DFT results

r²SCAN run on GdB3O6 in C2/c finished: volume per atom = 10 Å³/atom [expt.: volume = 9.81 Å³/atom (diffraction)]
rev-vdW-DF2 run on monoclinic Y2CaBr6 in C2/m finished: volume per atom = 31 Å³/atom
r²SCAN run on tetragonal CuHfSiAs in P4/nmm finished: volume per atom = 16 Å³/atom
r²SCAN run on rhombohedral SrNiO3 (strontium nickelate) in R-3m finished: volume per atom = 11 Å³/atom
r2SCAN+rVV10 run on triclinic K2VO6As in P1 finished: volume per atom = 15 Å³/atom
r²SCAN run on trigonal Pd3P2S8 (palladium thiophosphate) in P-3m1 finished: volume per atom = 24 Å³/atom [expt.: volume = 22.54 Å³/atom (diffraction)]
LAK run on chalcopyrite magnesium silicon diphosphide finished: volume per atom = 21 Å³/atom [expt.: volume = 20.65 Å³/atom (diffraction)]
GGA-PBE run on tetragonal CrBa3Te4Br in I4/mcm finished: volume per atom = 36 Å³/atom
r²SCAN run on half-Heusler AlLiSi finished: volume per atom = 17 Å³/atom [expt.: volume = 17.38 Å³/atom (diffraction)]
r²SCAN run on orthorhombic FeNi2NaO6 in Cmcm finished: volume per atom = 12 Å³/atom
r²SCAN run on orthorhombic FeMnGd in Imma finished: volume per atom = 19 Å³/atom
r2SCAN+rVV10 run on TlLaBr6 in R3 finished: volume per atom = 35 Å³/atom